Calculated properties

| Formula | Space group | Case | Functional | Remark | Result | expt. |
|---|---|---|---|---|---|---|
| MoMg6 | Fm-3m, cubic | - | PET-OMat-S (machine-learned potential) | - | G_Hill 31.60 GPa; E_Hill 76.96 GPa; c11 71.29 GPa; c12 32.51 GPa; c44 43.84 GPa; ν_H 0.218 | - |
| Sc2AgZn | Cmcm | - | WC | - | density of electronic states g(E) within roughly 0.2 eV on either side of the Fermi level 0.877 states/eV per atom | - |
| Tl3ErV2O8 | P-3m1 | - | GGA-PBEsol | - | E_form -2.13 eV/atom | - |
| niobium gallium carbide MAX phase | - | uniaxially strained by +0.5% along [0001] | PET-OMAD-S (machine-learned potential) | - | volume 14.2 Å3/atom | - |
| Ag2TeCl6 | R-3, rhombohedral | +1% (11-20) biaxial strain, out-of-plane dimension fixed | HSE06+D3(BJ) | - | calculated band gap 3.49 eV | - |
| Sb2Ga2SSe5 | Cm | -0.75% uniaxial strain along [001] | SCAN+rVV10 | - | calculated band gap 0.35 eV | - |
| C4H6I2N2Zn | Cmcm | at 2 GPa | SevenNet-0+D3(BJ) (machine-learned potential) | - | volume 13.8 Å3/atom | C4H6I2N2Zn (Cmcm) at ambient pressure: volume 17.37 Å³/atom (220 K, diffraction) |
| beta-iron disilicide | - | (100) in-plane biaxial strain of +3% | HSE | - | maximum first-shell bond length around silicon 2.656 Å; out-of-plane strain ε_⊥ for the (100) orientation -1.339 % | - |
| Li4Pb2S5O | Cm | - | HSE | - | calculated density 4.143 g cm⁻³; mean nearest-neighbour (NN) spacing 2.261 Å; length of lattice vector a 6.637 Å; b-axis lattice constant 11.90 Å; lattice parameter c 6.631 Å; conventional unit-cell parameter β 108.7 deg | - |
| V4Ir4Zn3Cu | I4mm, tetragonal | - | r²SCAN-L | doubtful: it includes the strain energy of another functional's geometry | E_form -0.38 eV/atom | - |
| TaTiPtAl3 | P-3m1, trigonal | P-3m1-type order, 25% pairs of dissimilar atoms | r²SCAN | - | volume 15.4 Å3/atom | - |
| InAlS3 | P63/mmc, hexagonal | (10-10) in-plane biaxial strain of -2% | HSE06@PBE | - | calculated minimum vertical band gap 2.341 eV | - |